According to HSE06, Sc4C3 [I-43d] has a theoretical direct band gap of 1.03 eV, a ρ of 3.85 g/cc and a decomposition energy ΔE_d (compound minus competing phases) of -39 meV atom⁻¹.

At the r²SCAN+rVV10 level, Fe4Ir [I4/m] shows a V/N of 12.3 Å³/atom.

According to r2SCAN, Gd3InO6 (111) [Ia-3, cubic] has an ionization potential (IP) of 5.58 eV.

According to r²SCAN, of the electrons alone, at long wavelengths, La2SeS2 [P-3m1, trigonal] has a birefringence magnitude of 0.030 and an index of refraction of 2.515.

At the r2SCAN level, the (10-14) surface of Ti3TaCo8 [R3m] shows a surface energy γ of 2.63 J m⁻².

At the r2SCAN level, Rb2Zn3O4 [C2/c, monoclinic] shows an optical permittivity ε_opt of 3.60, a wavenumber of the lowest optical phonon at the Γ point of 63 cm⁻¹, a max. Gamma-point phonon frequency (incl. LO/TO splitting) of 615 cm⁻¹, a wavenumber of the lowest infrared-active vibration of 71 cm⁻¹ and a static birefringence of 0.23.

At the r2SCAN level, Sr3Si2As4 [C2/c, monoclinic] shows a phononic thermal conductivity κ_ph parallel to the crystallographic a axis at 300 K from the BTE at the r2SCAN level of 3.21 W m⁻¹ K⁻¹, a b-axis lattice thermal conductivity at 300 K from the Boltzmann transport equation with r2SCAN of 2.66 W m⁻¹ K⁻¹, a c-axis κ_lat at 300 K from first-principles Boltzmann transport (r²SCAN) of 3.12 W m⁻¹ K⁻¹, a phonon mean free path at which the normalized cumulative κ_L reaches 0.5 (BTE with r2SCAN, T = 300 K) of 33.2 nm, an isotopically pure average lattice thermal conductivity at 300 K (r2SCAN, BTE) of 3.17 W m⁻¹ K⁻¹ and a Γ_4ph/Γ_total of heat-carrying phonons at 300 K (r2SCAN, BTE) of 8.4 %.

At the r²SCAN+DMFT at 600 K with J = 0.6 eV and a fixed double counting, paramagnetic, with an assumed rate for phonons level, Heusler Co2MnSi [Fm-3m] (j: 0.6, double counting: fixed, bands: r2scan, kelvin: 600) shows a DMFT resistivity in the paramagnetic state at 600 K of 168 micro-ohm cm and a DMFT thermopower in the paramagnetic state at 600 K of -23 uV/K.

At the r2SCAN level, NbW4 (01-15) [R-3m, rhombohedral] shows a surface energy γ of 3.30 J m⁻².

At the r²SCAN+rVV10 level, La3SiTe2 [Fddd, orthorhombic] shows a V/N of 32.8 Å³/atom.

At the r2SCAN level, NdPdBi [F-43m, cubic] shows a phononic thermal conductivity κ_ph parallel to the crystallographic a axis at 300 K from the BTE at the r2SCAN level of 4.74 W m⁻¹ K⁻¹, a b-axis lattice thermal conductivity at 300 K from the Boltzmann transport equation with r2SCAN of 4.74 W m⁻¹ K⁻¹, a c-axis κ_lat at 300 K from first-principles Boltzmann transport (r²SCAN) of 4.74 W m⁻¹ K⁻¹, a phonon mean free path at which the normalized cumulative κ_L reaches 0.5 (BTE with r2SCAN, T = 300 K) of 28.0 nm, an isotopically pure average lattice thermal conductivity at 300 K (r2SCAN, BTE) of 4.80 W m⁻¹ K⁻¹ and a Γ_4ph/Γ_total of heat-carrying phonons at 300 K (r2SCAN, BTE) of 10.0 %.

As measured, ScS (Fm-3m) has a formation enthalpy of -413 kJ/mol (powder, 298 K, mass-loss Knudsen effusion). According to r2SCAN, rock-salt scandium monosulfide [Fm-3m, cubic] has a formation energy of -2.11 eV per atom.

According to DD-r²SCANH with spin-orbit coupling, BiAl(BO3)2 [C2, monoclinic] has an energy by which the lowest direct gap exceeds the band gap with the DD-r2SCANH functional of 0.23 eV.

According to r²SCAN, with independent particles, B2 LaCd has a film k at 365 nm of 2.14 and a n (film, λ = 365 nm) of 1.48.

According to r²SCAN, without spin-orbit coupling, at 300 K, La2GaN3 [C2/c] has an electron density-of-states effective mass of 1.49 mₑ and a hole DOS mass of 1.87 mₑ.

At the r2SCAN level, CdTi3N2 [P63/mmc, hexagonal] shows a formation energy of -1.39 eV per atom.

At the r2SCAN level, LaMg4O(BO3)3 (001) [Cm, monoclinic] shows a surface energy γ of 0.87 J m⁻².

According to r2SCAN, GdAg4Cd (100) [F-43m, cubic] has a surface energy γ of 1.08 J m⁻².

At the HSE06 level, MgZn2(AsO4)2 [P21/c, monoclinic] shows a V/N of 13.4 Å³/atom.

At the scattering in proportion to the density of states in r²SCAN with spin-orbit coupling level, K2Ni3Se4 [Fddd, orthorhombic] (temperature: 600, doping: 19) shows a thermoelectric power for 10¹⁹ electrons/cm³ at 600 K in the DOS scattering model of -470 uV/K and a thermopower at 600 K for 10¹⁹ cm⁻³ hole doping with a scattering rate proportional to the density of states of 473 uV/K.

At the r²SCAN+rVV10 level, ZrGeSb [P4/nmm] shows an upshift of the highest-wavenumber Raman line at 1% compressive linear strain of 10.6 cm⁻¹.

According to Boltzmann equation in r²SCAN, with Ag's mass set to 63.5, Ag2ZnSiTe4 [I-4, tetragonal] (temperature: 300, mass of: Ag, mass: 63.5) has a κ_l,avg (300 K, BTE, r2SCAN, mass of one element modified) of 1.65 W m⁻¹ K⁻¹, a lattice thermal conductivity along the most conductive direction at 300 K (BTE, r2SCAN, atomic mass of one element changed) of 1.68 W m⁻¹ K⁻¹, a κ_lat along the lowest-conductivity axis (T = 300 K, BTE, r²SCAN, mass of one atomic species changed) of 1.59 W m⁻¹ K⁻¹, a ratio of maximum to minimum directional lattice thermal conductivity at 300 K from the Boltzmann transport equation with r2SCAN and an altered atomic mass for one element of 1.06, an isotopically pure average lattice thermal conductivity at 300 K (r2SCAN, BTE, one element's mass changed) of 1.67 W m⁻¹ K⁻¹ and a mean fractional linewidth ⟨Γ/ω⟩ at T = 300 K from the phonon BTE (r2SCAN, one element assigned a different mass) of 3.12 %.

At the Slack's formula on r²SCAN's elastic constants level, CuBS2 [I-42d, tetragonal] shows a κ_lat at 300 K from Slack's equation of 16.0 W m⁻¹ K⁻¹.

According to r²SCAN+rVV10, CuIn2Se4 [Fd-3m] has a V/N of 23.7 Å³/atom.